Computed values

formula & space group & method & remark & compression modulus [GPa] & lab value \\
\hline
ordered Zr₀.₂₅Ti₁.₇₅N & Cm & GFN1-xTB (tight binding) & doubtful: it relaxed to a cell whose proportions differ from the given one's by over 8% & 188 & - \\
HfWSi₄ & Cmmm & MACE-MPA-0 (machine-learned potential) & - & 173 & - \\
In2NP & P-4m2 & MACE-MPA-0 (machine-learned potential) & - & 77 & - \\
rock-salt LaAs & Fm-3m & PET-OMat-S (machine-learned potential) & - & 63 & bulk modulus 92 GPa \\
AgRu3 & Pm-3m & LDA & doubtful & 294 & - \\
Hf₂GeSiO₈ & Cmmm & MACE-MPA-0 (machine-learned potential) & - & 212 & - \\
AgTa2Sb3 & P-4m2 & GGA-PBEsol & - & 136 & - \\
Ta3Ru3P2 & Pm & PET-OMat-S (machine-learned potential) & doubtful: it relaxed to a cell whose proportions differ from the given one's by over 8% & 205 & - \\
Ga2AlSb3 & I-4m2 & PW91 & - & 46 & - \\
Pt & Fm-3m & EAM (force field) & - & 237 & bulk modulus 278 GPa (compressibility) \\
rock-salt potassium fluoride & - & LDA & - & 44 & bulk modulus 34.2 GPa (4.2 K) \\
ordered LiI₀.₅Br₀.₅ & P4/mmm & r²SCAN & - & 24 & - \\
Ag2AlGaS4 & I-4 & r²SCAN & - & 69 & - \\
In2Ga2N3Sb & Amm2 & PET-OMAD-S (machine-learned potential) & - & 79 & - \\
zirconium orthogermanate & P2/c & MACE-MPA-0 (machine-learned potential) & - & 158 & ZrGeO4 (I41/a): bulk modulus 238 GPa (high-pressure angle-dispersive powder X-ray diffraction) \\
HfCu & Pm-3m & AM05 & - & 153 & - \\